First-principles data

* Al4NSb3 in I-42m, +4.5% uniaxial strain along [110]: HSE06 hybrid DFT computed smallest direct gap 0.765 eV, strain energy 13.96 meV per atom, uniaxial tensile stress (negative in compression) 4.246 GPa
* ε-indium sulfide, ε$_{biax}$ = +1% in the (10-10) plane: DD-r2SCANH computed smallest direct gap 1.880 eV [expt.: unstrained In2S3 (β, I41/amd): smallest direct gap 2.03 eV (300 K, optical)]
* trigonal Ga$_4$TeS$_3$ in P3m1, ε$_{biax}$ = -2.25% in the (0001) plane: ωB97X computed smallest direct gap 5.206 eV
* monoclinic K$_3$Sc$_3$Se$_2$STe$_3$ in Cm: HISS computed smallest direct gap 2.788 eV
* rhombohedral MgZn$_3$S$_2$Se$_2$ in R3m: evGW0@r2SCAN computed smallest direct gap 3.097 eV
* rhombohedral Ga$_3$Al$_2$P$_2$Sb$_3$ in R3m, ε$_{biax}$ = -0.5% in the (0001) plane: HSE06 hybrid DFT computed smallest direct gap 0.907 eV, strain energy 0.598 meV per atom, mean in-plane stress (negative in compression) -0.763 GPa
* tetragonal Sr$_4$BaTe$_5$ in I4/mmm: r2SCAN+rVV10 computed smallest direct gap 1.991 eV
* quartz (silica) in P3$_2$21, +1.5% uniaxial strain parallel to [0001]: HSE06 hybrid DFT computed smallest direct gap 8.065 eV [expt.: unstrained SiO2 (P42/mnm): optical gap 8.75 eV (single crystal, 290 K, optical absorption threshold)]